Calculated properties

At the vdW-DF-cx level, BIBO (BiB3O6) shows an isotropic shear modulus of 32.1 GPa, an isotropic Young's modulus of 77.7 GPa, an isotropic Poisson's ratio of 0.211, an elastic constant C11 of 226 GPa, an elastic constant C12 of 59.8 GPa and an elastic constant C13 of 66.5 GPa.

According to r2SCAN+rVV10, Be4B in No. 129 has an isotropic shear modulus of 161 GPa, an isotropic Young's modulus of 349 GPa, an isotropic Poisson's ratio of 0.0868, an elastic constant C11 of 386 GPa, an elastic constant C12 of -16.8 GPa and an elastic constant C13 of 50.6 GPa. When it is measured, the shear modulus is 135 GPa (ceramic, contains BeO and BeB2 impurities, some porosity) and the Poisson's ratio is 0.094 (ceramic, 1.5% voids).

According to BEEF-vdW, Ca4GdO10B3 in No. 8 has an isotropic shear modulus of 41.8 GPa, an isotropic Young's modulus of 109 GPa, an isotropic Poisson's ratio of 0.304, an elastic constant C11 of 156 GPa, an elastic constant C12 of 57.5 GPa and an elastic constant C13 of 70.0 GPa.

At the revPBE+D3 level, CaZn2 in Imma shows an isotropic shear modulus of 28.2 GPa, an isotropic Young's modulus of 71.7 GPa, an isotropic Poisson's ratio of 0.270, an elastic constant C11 of 121 GPa, an elastic constant C12 of 13.7 GPa and an elastic constant C13 of 34.4 GPa.

According to SCAN, rock-salt PbTe has an isotropic shear modulus of 26.4 GPa, an isotropic Young's modulus of 65.5 GPa, an isotropic Poisson's ratio of 0.240, an elastic constant C11 of 114 GPa, an elastic constant C12 of 5.8 GPa and an elastic constant C13 of 5.8 GPa. When PbTe (Fm-3m) is measured, the shear modulus is 23.1 GPa, the Young's modulus is 58 GPa, the Poisson's ratio is 0.256 (isotropic average of measured elastic constants), the C11 is 125.8 GPa (10 K, measured by Houston et al.) and the C12 is 7.64 GPa (altaite, 298 K).

According to r2SCAN0, wurtzite GaN in P63mc has an isotropic shear modulus of 123 GPa, an isotropic Young's modulus of 309 GPa, an isotropic Poisson's ratio of 0.259, an elastic constant C11 of 392 GPa, an elastic constant C12 of 145 GPa and an elastic constant C13 of 106 GPa. In the lab, it shows a shear modulus of 120 GPa (isotropic average), a Young's modulus of 305 GPa (hexagonal, Voigt average of measured single-crystal stiffnesses), a Poisson's ratio of 0.23 (wurtzite), a C11 of 390 GPa (298 K), a C12 of 145 GPa (wurtzite, single crystal, bulk) and a C13 of 106 GPa (wurtzite).

According to BLYP, awaruite (Ni3Fe) has an isotropic shear modulus of 76.9 GPa, an isotropic Young's modulus of 200 GPa, an isotropic Poisson's ratio of 0.303, an elastic constant C11 of 239 GPa, an elastic constant C12 of 135 GPa and an elastic constant C13 of 135 GPa. Experimentally, it has a C11 of 250.8 GPa (rectangular parallelepiped resonance) and a C12 of 153.8 GPa (rectangular parallelepiped resonance).

At the B3LYP level, FeNbSb in No. 216 shows an isotropic shear modulus of 80.4 GPa, an isotropic Young's modulus of 208 GPa, an isotropic Poisson's ratio of 0.295, an elastic constant C11 of 323 GPa, an elastic constant C12 of 92.3 GPa and an elastic constant C13 of 92.3 GPa.

According to revPBE+D3, rock-salt RbCl has an isotropic shear modulus of 7.29 GPa, an isotropic Young's modulus of 18.6 GPa, an isotropic Poisson's ratio of 0.278, an elastic constant C11 of 34.8 GPa, an elastic constant C12 of 3.5 GPa and an elastic constant C13 of 3.5 GPa. Experimentally, RbCl (Fm-3m) has a shear modulus of 7.8 GPa, a Young's modulus of 19 GPa (polycrystal, 298 K), a Poisson's ratio of 0.29 (cubic, polycrystal, 293 K), a C11 of 36.53 GPa (300 K) and a C12 of 6.12 GPa (cubic, single crystal, 300 K).

According to HSEsol, blue gold (In2Au) has an isotropic shear modulus of 25.9 GPa, an isotropic Young's modulus of 69.6 GPa, an isotropic Poisson's ratio of 0.345, an elastic constant C11 of 104 GPa, an elastic constant C12 of 60.5 GPa and an elastic constant C13 of 60.5 GPa.

According to vdW-DF3-opt2, beta1-Ni3Si has an isotropic shear modulus of 106 GPa, an isotropic Young's modulus of 275 GPa, an isotropic Poisson's ratio of 0.295, an elastic constant C11 of 324 GPa, an elastic constant C12 of 173 GPa and an elastic constant C13 of 173 GPa. Measurements on it find a Young's modulus of 139.3 GPa.

At the HSE06+D3 level, MgSiO3 ilmenite shows an isotropic shear modulus of 142 GPa, an isotropic Young's modulus of 352 GPa, an isotropic Poisson's ratio of 0.240, an elastic constant C11 of 487 GPa, an elastic constant C12 of 161 GPa and an elastic constant C13 of 90.3 GPa. As measured, it has a shear modulus of 132 GPa (ilmenite, 298 K, Voigt-Reuss-Hill average), a Poisson's ratio of 0.24 (akimotoite), a C11 of 472 GPa (ilmenite structure, 298 K), a C12 of 168 GPa (ilmenite, single crystal) and a C13 of 70 GPa (ilmenite structure, 298 K). As measured, MgSiO3 (phase not stated) has a Young's modulus of 90 GPa (ceramic).

According to revPBE+D3, wolframite-type WMgO4 has an isotropic shear modulus of 63.4 GPa, an isotropic Young's modulus of 165 GPa, an isotropic Poisson's ratio of 0.303, an elastic constant C11 of 217 GPa, an elastic constant C12 of 95.2 GPa and an elastic constant C13 of 96.0 GPa.

At the rev-vdW-DF2 level, HgIn2Te4 in I-42m shows an isotropic shear modulus of 13.6 GPa, an isotropic Young's modulus of 35.1 GPa, an isotropic Poisson's ratio of 0.287, an elastic constant C11 of 39.4 GPa, an elastic constant C12 of 25.8 GPa and an elastic constant C13 of 20.3 GPa. Experimentally, it has a C11 of 43.1 GPa (defect stannite, single crystal, ultrasonic pulse superposition), a C12 of 25.4 GPa (defect stannite, single crystal, 77 K, ultrasonic) and a C13 of 21.8 GPa (defect stannite, single crystal, ultrasonic pulse superposition).

According to LAK, MgAgAs-type PdErSb has an isotropic shear modulus of 46.3 GPa, an isotropic Young's modulus of 118 GPa, an isotropic Poisson's ratio of 0.279, an elastic constant C11 of 140 GPa, an elastic constant C12 of 64.1 GPa and an elastic constant C13 of 64.1 GPa. Experiment gives it a Young's modulus of 123 GPa (half-Heusler, polycrystal, spark plasma sintered, PEM).

At the vdW-DF-cx level, Ni3V2O8 in Cmce shows an isotropic shear modulus of 65.2 GPa, an isotropic Young's modulus of 170 GPa, an isotropic Poisson's ratio of 0.302, an elastic constant C11 of 225 GPa, an elastic constant C12 of 101 GPa and an elastic constant C13 of 96.1 GPa.

According to RPBE, NbN in Fm-3m has an isotropic shear modulus of 122 GPa, an isotropic Young's modulus of 322 GPa, an isotropic Poisson's ratio of 0.318, an elastic constant C11 of 632 GPa, an elastic constant C12 of 126 GPa and an elastic constant C13 of 126 GPa. As measured, NbN (Fm-3m) has a shear modulus of 165 GPa (Voigt average of elastic constants measured by neutron scattering), a Young's modulus of 360 GPa (cubic, 298 K), a Poisson's ratio of 0.26 (sound velocity), a C11 of 608 GPa (295 K, neutron scattering) and a C12 of 134 GPa (295 K, neutron scattering).

At the DFT-LDA level, filled skutterudite Fe4CeP12 in No. 204 shows an isotropic shear modulus of 148 GPa, an isotropic Young's modulus of 352 GPa, an isotropic Poisson's ratio of 0.184, an elastic constant C11 of 402 GPa, an elastic constant C12 of 77.6 GPa and an elastic constant C13 of 77.6 GPa.

According to MS2, B2 AlCo has an isotropic shear modulus of 135 GPa, an isotropic Young's modulus of 318 GPa, an isotropic Poisson's ratio of 0.179, an elastic constant C11 of 308 GPa, an elastic constant C12 of 93.4 GPa and an elastic constant C13 of 93.4 GPa. Measurements on AlCo (Pm-3m) find a Young's modulus of 294 GPa (B2).

According to r2SCAN+D3, B1 AgBr has an isotropic shear modulus of 10.7 GPa, an isotropic Young's modulus of 30.0 GPa, an isotropic Poisson's ratio of 0.398, an elastic constant C11 of 74.7 GPa, an elastic constant C12 of 36.1 GPa and an elastic constant C13 of 36.1 GPa. When it is measured, the shear modulus is 8.8 GPa, the Young's modulus is 25.3 GPa, the Poisson's ratio is 0.399, the C11 is 56 GPa (single crystal, 298 K) and the C12 is 33 GPa (rock-salt, single crystal, 300 K).

According to HSE06+D3, ZnSO4·7H2O in P212121 has an isotropic shear modulus of 12.5 GPa, an isotropic Young's modulus of 32.8 GPa, an isotropic Poisson's ratio of 0.310, an elastic constant C11 of 42.0 GPa, an elastic constant C12 of 22.9 GPa and an elastic constant C13 of 22.4 GPa.

According to r2SCAN+D4, galena (PbS) in Fm-3m has an isotropic shear modulus of 33.0 GPa, an isotropic Young's modulus of 83.4 GPa, an isotropic Poisson's ratio of 0.264, an elastic constant C11 of 144 GPa, an elastic constant C12 of 16.3 GPa and an elastic constant C13 of 16.3 GPa. When it is measured, the shear modulus is 31.9 GPa (galena, 298 K, Voigt-Reuss-Hill average), the Young's modulus is 84 GPa (cubic, 293 K, polycrystal average from single-crystal data), the Poisson's ratio is 0.28 (galena, isotropic mean value for mineral), the C11 is 127 GPa (rock salt, 300 K) and the C12 is 28.9 GPa (galena, 298 K).

According to r²SCAN, LiN3 in C2/m has an isotropic shear modulus of 17.1 GPa, an isotropic Young's modulus of 44.9 GPa, an isotropic Poisson's ratio of 0.311, an elastic constant C11 of 73.2 GPa, an elastic constant C12 of 21.1 GPa and an elastic constant C13 of 15.4 GPa.

At the optB88-vdW level, inyoite (CaB3O3(OH)5·4H2O) (remark: it relaxed far from the starting structure) shows an isotropic shear modulus of 15.8 GPa, an isotropic Young's modulus of 41.3 GPa, an isotropic Poisson's ratio of 0.303, an elastic constant C11 of 64.5 GPa, an elastic constant C12 of 21.5 GPa and an elastic constant C13 of 20.8 GPa.